DFT results

crystal & symmetry & system & functional & remark & highest Γ-point phonon frequency [cm^-1] & observed \\
\hline
spinel ZnGa2O4 & Fd-3m & - & DFT-HSE06 & without LO-TO splitting & 716 & highest zone-centre phonon = 706 cm⁻¹ (powder, Raman) \\
P4Te3 & R-3m & - & DFT (LDA) & without LO-TO splitting & 321 & - \\
Li6NCl3 & P-3m1 & - & MACE-MPA-0 (machine-learned potential) & without LO-TO splitting & 656 & - \\
Al3N2Sb & I-4m2 & - & DFT-HSE06 & without LO-TO splitting & 732 & - \\
Y6AlSnC2 & Fm-3m & - & MACE-MPA-0 (machine-learned potential) & without LO-TO splitting & 454 & - \\
CaPdGeSi2 & I4mm & - & DFT-PBEsol & without LO-TO splitting & 326 & - \\
TiMn2Ga & Fm-3m & +2.4% (001) biaxial strain & DFT-r2SCAN & doubtful; without LO-TO splitting & 239 & - \\
β-Sn & - & - & DFT-HSE06 & without LO-TO splitting & 127 & highest zone-centre phonon = 125.1 cm⁻¹ (beta-Sn, body-centred tetragonal, 300 K, Raman scattering) \\
AlP & P42/mnm & - & DFT-r2SCAN & without LO-TO splitting & 468 & - \\
CaZrGeO5 & C2/c & +1.6% (001) biaxial strain & DFT-PBEsol & without LO-TO splitting & 829 & - \\
K2GaInO4 & P2/m & - & DFT-PBEsol & without LO-TO splitting & 521 & - \\
TiRuW2N4 & Amm2 & - & DFT-PBEsol & without LO-TO splitting & 671 & - \\